First-principles data

## tetragonal dimolybdenum nitride
PBEsol results
lattice constant a: 4.216 Å
lattice parameter c: 7.957 Å
ρ_calc: 9.671 g/cc
average nearest-neighbor distance ⟨dNN⟩: 2.075 Å
shortest Mo–neighbor distance in the first coordination shell: 2.075 Å
maximum first-shell Mo–neighbour separation r_max: 2.110 Å
experiment: a = 4.21, c = 8.06 Å (tetragonal), density 9.3 g/cm³ (β, tetragonal)

## In6WO12 [R-3], -0.75% equibiaxial strain in (0001)
PBEsol results
lattice constant a: 9.429 Å
lattice parameter c: 8.999 Å
ρ_calc: 7.655 g/cc
average nearest-neighbor distance ⟨dNN⟩: 2.012 Å
shortest W–neighbor distance in the first coordination shell: 1.930 Å
maximum first-shell W–neighbour separation r_max: 1.930 Å
experiment: unstrained In6WO12 (R-3): a = 9.472, c = 8.939 Å (diffraction)

## VReSe2S2, free-standing 2D crystal, -1% in-plane uniaxial strain perpendicular to the shortest lattice vector
PBE results
lattice constant a: 3.207 Å
unit-cell edge length b: 5.494 Å
average nearest-neighbor distance ⟨dNN⟩: 2.393 Å
out-of-plane distance between the outermost atoms: 3.384 Å
shortest S–neighbor distance in the first coordination shell: 2.332 Å
maximum first-shell S–neighbour separation r_max: 2.381 Å

## ZrTiGe2 [Pmmn]
PBE results
lattice constant a: 3.829 Å
unit-cell edge length b: 7.536 Å
lattice parameter c: 4.948 Å
ρ_calc: 6.614 g/cc
average nearest-neighbor distance ⟨dNN⟩: 2.673 Å

## AuAg12In3 [Pmmm], +0.8% uniaxial deformation along [010]
r2SCAN results
lattice constant a: 4.162 Å
unit-cell edge length b: 5.960 Å
lattice parameter c: 11.72 Å
ρ_calc: 10.49 g/cc
average nearest-neighbor distance ⟨dNN⟩: 2.913 Å
shortest Ag–neighbor distance in the first coordination shell: 2.877 Å

## Cd3S2Se [P3m1]
PBE results
lattice constant a: 4.249 Å
lattice parameter c: 20.79 Å
ρ_calc: 4.909 g/cc
average nearest-neighbor distance ⟨dNN⟩: 2.587 Å
shortest Cd–neighbor distance in the first coordination shell: 2.563 Å
maximum first-shell Cd–neighbour separation r_max: 2.682 Å

## ordered HfSe1.5S0.5, free-standing 2D crystal, uniaxial Δa/a0 = +1.6%, with a the shortest lattice vector
PBEsol results
lattice constant a: 3.744 Å
unit-cell edge length b: 6.346 Å
average nearest-neighbor distance ⟨dNN⟩: 2.592 Å
out-of-plane distance between the outermost atoms: 3.168 Å
shortest Se–neighbor distance in the first coordination shell: 2.652 Å
maximum first-shell Se–neighbour separation r_max: 2.679 Å

## Ga4N3As [Pmm2]
PBE results
lattice constant a: 3.381 Å
unit-cell edge length b: 6.956 Å
lattice parameter c: 4.820 Å
ρ_calc: 5.798 g/cc
average nearest-neighbor distance ⟨dNN⟩: 2.052 Å

## TiSiO4 [P2], +1.2% biaxial strain in the (001) plane
PBE results
lattice constant a: 5.998 Å
unit-cell edge length b: 5.475 Å
lattice parameter c: 9.323 Å
ρ_calc: 2.277 g/cc
average nearest-neighbor distance ⟨dNN⟩: 1.684 Å
shortest Ti–neighbor distance in the first coordination shell: 1.811 Å

## ordered Y3Sc0.5In0.5N4 [R-3m]
PBEsol results
lattice constant a: 3.395 Å
lattice parameter c: 65.74 Å
ρ_calc: 6.113 g/cc
average nearest-neighbor distance ⟨dNN⟩: 2.382 Å
shortest Y–neighbor distance in the first coordination shell: 2.371 Å
maximum first-shell Y–neighbour separation r_max: 2.418 Å

## ScNbC2 [R-3m], -1% equibiaxial strain in (0001)
PBEsol results
lattice constant a: 3.144 Å
lattice parameter c: 15.88 Å
ρ_calc: 5.934 g/cc
average nearest-neighbor distance ⟨dNN⟩: 2.226 Å
shortest C–neighbor distance in the first coordination shell: 2.206 Å
maximum first-shell C–neighbour separation r_max: 2.288 Å

## Ba3HfTi2O9 [Pmm2], +1.6% equibiaxial strain in (001)
r2SCAN results
lattice constant a: 4.126 Å
unit-cell edge length b: 12.27 Å
lattice parameter c: 4.080 Å
ρ_calc: 6.676 g/cc
average nearest-neighbor distance ⟨dNN⟩: 2.136 Å
shortest Hf–neighbor distance in the first coordination shell: 2.032 Å

## TaCr2 [P6_3/mmc], P = 10 GPa
PBEsol results
lattice constant a: 4.781 Å
lattice parameter c: 7.874 Å
ρ_calc: 12.14 g/cc
average nearest-neighbor distance ⟨dNN⟩: 2.505 Å
shortest Cr–neighbor distance in the first coordination shell: 2.344 Å
maximum first-shell Cr–neighbour separation r_max: 2.437 Å
experiment: TaCr2 (C14, P63/mmc) at ambient pressure: density 11.2 g/cm³; TaCr2 (C14, P63/mmc) at ambient pressure: a = 4.925, c = 8.062 Å

## europium telluride [Fm-3m], +1% uniaxial deformation along [111]
PBEsol results
lattice constant a: 6.381 Å
ρ_calc: 7.149 g/cc
average nearest-neighbor distance ⟨dNN⟩: 3.190 Å
shortest Eu–neighbor distance in the first coordination shell: 3.190 Å
maximum first-shell Eu–neighbour separation r_max: 3.190 Å
mean strain normal to the load axis: -0.322 %
experiment: unstrained EuTe (Fm-3m): a = 6.598 Å, density 6.48 g/cm³

## MoReS4, free-standing 2D crystal, +1% in-plane uniaxial strain perpendicular to the shortest lattice vector
PBE results
lattice constant a: 3.138 Å
unit-cell edge length b: 5.618 Å
average nearest-neighbor distance ⟨dNN⟩: 2.399 Å
out-of-plane distance between the outermost atoms: 3.252 Å
shortest S–neighbor distance in the first coordination shell: 2.386 Å
maximum first-shell S–neighbour separation r_max: 2.475 Å

## ordered Sn0.5Ge0.5Sb2Te4 [Cm], -2% uniaxial deformation along [001]
PBE results
lattice constant a: 13.94 Å
unit-cell edge length b: 6.163 Å
lattice parameter c: 12.20 Å
ρ_calc: 5.923 g/cc
average nearest-neighbor distance ⟨dNN⟩: 2.883 Å
shortest Sn–neighbor distance in the first coordination shell: 2.906 Å

## SiC3 [Pmm2], P = 4 GPa
PBE+D3(BJ) results
lattice constant a: 2.807 Å
unit-cell edge length b: 5.988 Å
lattice parameter c: 5.080 Å
ρ_calc: 2.494 g/cc
average nearest-neighbor distance ⟨dNN⟩: 1.550 Å
shortest C–neighbor distance in the first coordination shell: 1.339 Å

## Sb4SeTe5 [P1], +3% biaxial strain in the (100) plane
r2SCAN+D3(BJ) results
lattice constant a: 4.190 Å
unit-cell edge length b: 7.555 Å
lattice parameter c: 10.83 Å
ρ_calc: 6.011 g/cc
average nearest-neighbor distance ⟨dNN⟩: 2.941 Å
shortest Sb–neighbor distance in the first coordination shell: 2.747 Å

## La2MoSbSe2 [P-4m2], P = 3 GPa
PBE results
lattice constant a: 4.022 Å
lattice parameter c: 9.472 Å
ρ_calc: 7.081 g/cc
average nearest-neighbor distance ⟨dNN⟩: 2.924 Å
shortest Sb–neighbor distance in the first coordination shell: 2.844 Å
maximum first-shell Sb–neighbour separation r_max: 2.844 Å

## ordered W0.25Mo0.75Te2 [Pmm2]
rev-vdW-DF2 results
lattice constant a: 3.535 Å
unit-cell edge length b: 14.07 Å
lattice parameter c: 6.124 Å
ρ_calc: 8.136 g/cc
average nearest-neighbor distance ⟨dNN⟩: 2.732 Å
shortest Te–neighbor distance in the first coordination shell: 2.731 Å

## WMoO6 [P4/n]
PBE results
lattice constant a: 5.280 Å
lattice parameter c: 8.154 Å
ρ_calc: 5.491 g/cc
average nearest-neighbor distance ⟨dNN⟩: 1.821 Å
shortest W–neighbor distance in the first coordination shell: 1.749 Å
maximum first-shell W–neighbour separation r_max: 1.915 Å

## MgPt [P213]
r2SCAN results
lattice constant a: 5.039 Å
ρ_calc: 11.39 g/cc
average nearest-neighbor distance ⟨dNN⟩: 2.644 Å
experiment: a = 4.86 Å (B20)

## La2ZrTiO7 [Cmc2_1], -2% uniaxial deformation along [100]
PBEsol results
lattice constant a: 3.909 Å
unit-cell edge length b: 26.68 Å
lattice parameter c: 5.679 Å
ρ_calc: 5.931 g/cc
average nearest-neighbor distance ⟨dNN⟩: 2.022 Å
shortest Ti–neighbor distance in the first coordination shell: 1.748 Å

## CsKMoF6 [F-43m], +1.6% uniaxial strain along [111]
LDA results
lattice constant a: 8.477 Å
ρ_calc: 4.166 g/cc
average nearest-neighbor distance ⟨dNN⟩: 2.174 Å
shortest F–neighbor distance in the first coordination shell: 1.943 Å
maximum first-shell F–neighbour separation r_max: 1.944 Å
mean strain normal to the load axis: -0.545 %

## Cs4Co2O5 [C2/c]
PBE+U results
lattice constant a: 7.388 Å
unit-cell edge length b: 18.21 Å
lattice parameter c: 7.898 Å
cell angle beta (conventional cell): 107.2 deg

## In2AlN3 [Cmc2_1], +1.5% equibiaxial strain in (100)
PBEsol results
lattice constant a: 3.324 Å
unit-cell edge length b: 17.90 Å
lattice parameter c: 5.575 Å
ρ_calc: 5.980 g/cc
average nearest-neighbor distance ⟨dNN⟩: 1.992 Å
shortest In–neighbor distance in the first coordination shell: 2.141 Å

## LaFePtGe2 [I-4m2], -1.5% equibiaxial strain in (001)
PBE results
lattice constant a: 4.257 Å
lattice parameter c: 10.42 Å
ρ_calc: 9.411 g/cc
average nearest-neighbor distance ⟨dNN⟩: 2.646 Å
shortest Ge–neighbor distance in the first coordination shell: 2.486 Å
maximum first-shell Ge–neighbour separation r_max: 2.642 Å

## Pb2SSe [R3m]
PBE results
lattice constant a: 4.777 Å
lattice parameter c: 23.54 Å
ρ_calc: 5.627 g/cc
average nearest-neighbor distance ⟨dNN⟩: 2.911 Å
shortest Pb nearest-neighbor distance: 2.889 Å

## ordered Ge0.4Si0.6C [P3m1], +1.5% equibiaxial strain in (0001)
PBE results
lattice constant a: 3.206 Å
lattice parameter c: 12.90 Å
ρ_calc: 4.188 g/cc
average nearest-neighbor distance ⟨dNN⟩: 1.929 Å
shortest Ge–neighbor distance in the first coordination shell: 1.971 Å
maximum first-shell Ge–neighbour separation r_max: 2.013 Å

## Bh CoPt [P-6m2], P = 2 GPa
PBEsol results
lattice constant a: 2.673 Å
lattice parameter c: 4.191 Å
ρ_calc: 16.26 g/cc
average nearest-neighbor distance ⟨dNN⟩: 2.603 Å
shortest Co–neighbor distance in the first coordination shell: 2.603 Å
maximum first-shell Co–neighbour separation r_max: 2.673 Å
experiment: CoPt (phase not stated) at ambient pressure: density 15.7 g/cm³ (X-ray density)

## PbPdS2 [Imma], P = 4 GPa
r2SCAN results
lattice constant a: 6.492 Å
unit-cell edge length b: 11.73 Å
lattice parameter c: 4.335 Å
ρ_calc: 7.603 g/cc
average nearest-neighbor distance ⟨dNN⟩: 2.446 Å
shortest Pd–neighbor distance in the first coordination shell: 2.322 Å

## Co2Ni2CuPd [P3m1]
PBE results
lattice constant a: 2.577 Å
lattice parameter c: 24.97 Å
ρ_calc: 9.369 g/cc
average nearest-neighbor distance ⟨dNN⟩: 2.488 Å
shortest Cu–neighbor distance in the first coordination shell: 2.551 Å
maximum first-shell Cu–neighbour separation r_max: 2.577 Å